Simulation summary

galena (lead monosulfide), (001) facet, t_film = 8.8 Å | DFT (LDA) | calculated band gap E_g 0.80 eV [lab value: bulk PbS (Fm-3m): band gap 0.42 eV (300 K)]
antifluorite dipotassium monosulfide (111), t_film = 16.6 Å | HSE06@PBE | calculated band gap E_g 3.10 eV
chalcopyrite AgGaS2 [I-42d] | HSE06@PBE | calculated band gap E_g 2.21 eV [lab value: band gap 2.73 eV]
IrPd (11-20) [R-3m, #166], t_film = 8.2 Å | DFT-r2SCAN | calculated band gap E_g 0.00 eV
sodium bismuth disulfide (11-20) [R-3m, #166], t_film = 12.0 Å | DFT-PBEsol | calculated band gap E_g 1.57 eV [lab value: NaBiS2 (alloy, Fm-3m): band gap 1.4 eV (nanostructure, optical absorption)]
Sr₂PdO₃ (010) [Immm, #71], t_film = 7.9 Å | DFT-PBEsol (remark: doubtful: the gap is so narrow that the bands may be crossed or inverted) | calculated band gap E_g 0.05 eV
InGaAl₂N₄ (100) [I-4, #82], t_film = 6.8 Å | HSEsol | calculated band gap E_g 0.87 eV
Hf₂ZrSe₂S₄, 2D sheet | HSE06@PBE | calculated band gap E_g 1.63 eV